compound & space group & method & bulk modulus B$_0$ [GPa] & observed \\
\hline
orthorhombic BiMn$_2$O$_5$ & Pbam & revPBE & 116 & bulk modulus 138 GPa (synchrotron powder XRD in diamond anvil cell) \\
antifluorite Mg$_2$Ge & - & revPBE & 48 & bulk modulus 54.6 GPa (single crystal, from measured single-crystal elastic constants) \\
sphene (CaTiSiO$_5$) & C2/c & PBE+D3, Reuss's bound, as under hydrostatic pressure & 123 & bulk modulus 131.4 GPa (titanite structure, A2/a, isothermal, high-pressure phase, fit to data above 3.6 GPa, K' fixed at 4, high-pressure X-ray diffraction) \\
siderite (FeCO3) & R-3c & r2SCAN0, Reuss's bound, as under hydrostatic pressure & 125 & bulk modulus 117 GPa (siderite, 300 K) \\
cubic EuF$_2$ & - & PBE+D3 & 69 & bulk modulus 64.4 GPa (fluorite, single crystal, 300 K, adiabatic, from single-crystal constants, ultrasonic pulse) \\
cubic LaPdBi & F-43m & rev-vdW-DF2 & 75 & - \\
CdTe & - & PET-OMAD, Reuss's bound at 300 K, on a structure that the potential relaxed and DFT didn't & 39 & bulk modulus 42.1 GPa \\
skutterudite RhAs$_3$ & - & DFT-PBE & 116 & bulk modulus 130 GPa (skutterudite) \\
half-Heusler HfNiSn & - & r2SCANh & 142 & - \\
Ti$_2$InC MAX phase & - & AM05 & 139 & bulk modulus 148 GPa (211 MAX phase, hexagonal, powder, 300 K, high-pressure synchrotron XRD in DAC) \\
Mg3Al2Si3O12 & Ia-3d & r2SCAN0 & 184 & bulk modulus 171 GPa (pyrope, isothermal, XRD compression) \\
matlockite-type BaClF & - & SCAN & 50 & bulk modulus 45 GPa (powder, high-pressure X-ray diffraction) \\